DFT results

r²SCAN predicts that As4PbS8 (F-43m, #216) (at 4.5 GPa) has a reflectance at 589 nm of 37.03 %, a refractive index at 589 nm of 4.044, an imaginary refractive index (589 nm) of 0.496, a refractive index at 193 nm of 1.352 and an imaginary refractive index (193 nm) of 2.376.
rev-vdW-DF2 predicts that PbS (Amm2) has a reflectance at 589 nm of 46.47 %, a refractive index at 589 nm of 4.967, an imaginary refractive index (589 nm) of 1.230, a refractive index at 193 nm of 0.900 and an imaginary refractive index (193 nm) of 1.875. When PbS (Fm-3m) is measured, the refractive index is 4 (at 1000 nm).
GGA-PBEsol gives NaPrRuH6 (P42/mmc) a reflectance at 589 nm of 19.56 %, a refractive index at 589 nm of 2.553, an imaginary refractive index (589 nm) of 0.266, a refractive index at 193 nm of 1.921 and an imaginary refractive index (193 nm) of 1.155.
GGA-PBEsol predicts that cubic perovskite MoBaO3 (Pm-3m, #221) has a reflectance at 589 nm of 74.70 %, a refractive index at 589 nm of 0.165, an imaginary refractive index (589 nm) of 1.121, a refractive index at 193 nm of 2.272 and an imaginary refractive index (193 nm) of 0.664.
r²SCAN predicts that GaIn3As3Sb (P4/mmm, #123) has a reflectance at 589 nm of 63.40 %, a refractive index at 589 nm of 4.535, a refractive index at 193 nm of 1.130 and an imaginary refractive index (193 nm) of 1.840.
HSE06+BSE predicts that AlLaO3 (Pm-3m, #221) (on the lattice of LaGaO3) has a reflectance at 589 nm of 14.06 % and a refractive index at 589 nm of 2.200. Experiment gives unstrained AlLaO3 (R-3c) a refractive index of 2 (at 1240 nm, spectroscopic ellipsometry).
r²SCAN gives NiAuSn4 (P4/mmm) a reflectance at 589 nm of 68.88 %, a refractive index at 589 nm of 2.410, an imaginary refractive index (589 nm) of 4.399, a refractive index at 193 nm of 0.878 and an imaginary refractive index (193 nm) of 2.157.
r²SCAN predicts that PdIn (Pm-3m) (+3.6% biaxial strain in the (110) plane) has a reflectance at 589 nm of 51.03 %, a refractive index at 589 nm of 1.831, an imaginary refractive index (589 nm) of 2.635, a refractive index at 193 nm of 1.413 and an imaginary refractive index (193 nm) of 2.135.